DFT results

In the lab, TiO2 (P21/c) shows a volume of 8.68 Å³/atom (diffraction). According to PET-OMat-S (machine-learned potential), baddeleyite titanium(IV) oxide has an atomic volume of 10 A^3/atom.
According to HSE06, RaCd2Sb2 in P-3m1 (at 2 GPa) has an atomic volume of 32 A^3/atom.